Simulation summary

HSE12s run on D019 Ti3Sn (P63/mmc) finished: electronic density of states near the Fermi level (within about 0.2 eV) = 0.843 states/eV per atom
r²SCAN+D3(BJ) run on As1 Cl1 Te1 (P6_3mc), +1.2% uniaxial strain along [1-100] finished: cell volume per atom = 27 Å³/atom
DFT (PBEsol) run on Ba4 Cl1 H1 N2 (R-3m) finished: lowest zone-center optical phonon frequency (negative if imaginary) = 22.28 cm⁻¹
GAM run on Ba1 Cu2 Se2 (P-3m1) finished: lowest zone-center optical phonon frequency (negative if imaginary) = -29.93 cm⁻¹
hybrid DFT (HSE06) run on yttrium sesquiselenide (Y2Se3) (C2/m), -3% biaxial strain in the (001) plane finished: cell volume per atom = 28 Å³/atom
TM run on Cu1 Hf1 Se3 Tl1 (Cmcm) finished: computed minimum direct band gap = 0.477 eV
DFT (r2SCAN) run on cesium lead tribromide (CsPbBr3) (I4/mcm), +0.8% biaxial strain in the (110) plane finished: ε(0) = 24; vs measured: unstrained CsPbBr3 (Pnma): static permittivity = 20.5 (MHz dielectric measurement)
hybrid DFT (HSE06) run on LuScGe2O7 (C2) finished: computed band gap = 5.9 eV